Calculations on cubic Ba2BiGeO6 [Fm-3m, cubic] with r²SCAN+rVV10 yield a V/N of 14.0 A^3/atom.
As measured, GeO2 (P42/mnm) has a thermal conductivity of 52.9 W/(m K) (film, 1100 nm, along c, 300 K, time-domain thermoreflectance). Calculations on trigonal GeO2 (germanium dioxide) [P-31m, trigonal] (temperature: 300) with DFT-r2SCAN yield a lattice contribution to the c-axis thermal conductivity at 300 K from Boltzmann transport theory at the r2SCAN level of 25.06 W/mK and a r2SCAN gain in phonon thermal conductivity at 300 K with all elements monoisotopic of 3.4 %.
Calculations on cubic Ta2ReMn [Fm-3m, cubic] with DFT-r2SCAN yield a V/N of 15.3 A^3/atom.
With r²SCAN+rVV10, we obtain for Y3Au3Bi4 [P3m1] a V/N of 28.8 A^3/atom.
Calculations on monoclinic Ga3AsS3 [Cm, monoclinic] with r²SCAN+rVV10 yield a bulk modulus K of 55 GPa.
Calculations on trigonal HgSe4 [P3121, trigonal] (temperature: 600, bands: hse06, carriers: electrons, doping: 19) with AMSET without the carriers' screening of phonons (r²SCAN's bands fitted to HSE06's, with spin-orbit coupling) yield an AMSET thermopower at n = 10¹⁹ cm⁻³ and T = 600 K of -439 μV K⁻¹, an n-type PF_max at 600 K calculated with AMSET of 12.1 μW/(cm K²), an n-type PF_max at 600 K (AMSET, best axis) of 20.5 μW/(cm K²), an n-type power factor anisotropy at 600 K (AMSET, best-axis peak over worst-axis value at the same doping) of 2.6 and a zT_max (n-type, 600 K, assumed κ_lat) of 0.50.
With DFT-HSE06, we obtain for tetragonal Ba3PdO4 [I4/mmm, tetragonal] a calculated lowest direct bandgap of 3.69 eV and a calculated E_g (with SOC) of 3.67 eV.
With DFT-r2SCAN, we obtain for the (211) surface plane of cubic BaCdTi2O6 [Fm-3m, cubic] (remark: perhaps lowered by a distortion) a surface formation energy of 1.52 J/m².
With r²SCAN+U, we obtain for orthorhombic Pb2TiVO6 [Pmm2, orthorhombic] a bulk modulus K of 70 GPa.
Calculations on cubic W3Mn [Fm-3m, cubic] with DFT-r2SCAN yield a largest site-resolved magnetic moment of 2.74 μB, a saturation magnetic polarisation J_s of 0.35 T, an unsigned degree of spin polarisation at E_F of 48 % and an energy gain of the FM state over the most stable alternative spin configuration of 87 meV per magnetic atom.
With DFT-r2SCAN, we obtain for Cu2AgSnP7 [P-1] a BTE-calculated LTC along the a axis at 300 K using r2SCAN of 1.77 W/mK, a κ_lat,b (300 K, BTE, r2SCAN) of 1.68 W/mK, a lattice contribution to the c-axis thermal conductivity at 300 K from Boltzmann transport theory at the r2SCAN level of 1.73 W/mK, a thermal-conductivity-weighted median phonon mean free path at 300 K from r2SCAN BTE calculations of 32.9 nm, a mean κ_lat at 300 K with no phonon–isotope scattering (r2SCAN phonon BTE) of 1.77 W/mK and a relative weight of four-phonon processes in the scattering of heat-conducting phonons at 300 K (r2SCAN Boltzmann transport) of 13.4 %.
With DFT-r2SCAN, we obtain for the (102) surface plane of tetragonal NiZnAl4 [P4/mmm, tetragonal] (no spin) an E_vac − E_F of 4.24 eV.
Calculations on hexagonal LaSbSiO6 [P-6c2, hexagonal] (temperature: 300) with DFT-r2SCAN yield a lattice contribution to the c-axis thermal conductivity at 300 K from Boltzmann transport theory at the r2SCAN level of 12.19 W/mK.
With DFT-r2SCAN, we obtain for monoclinic MnFeSi2 [P21, monoclinic] a shear modulus G of 114 GPa and a Young's modulus of 286 GPa.
Calculations on cubic TiOTe [P213, cubic] with r²SCAN+U yield a static dielectric constant κ of 46.9.
Calculations on tetragonal ThCu2Sn2 [P4/nmm, tetragonal] with r²SCAN+rVV10 yield a net magnetization of 0.00 μ_B/atom.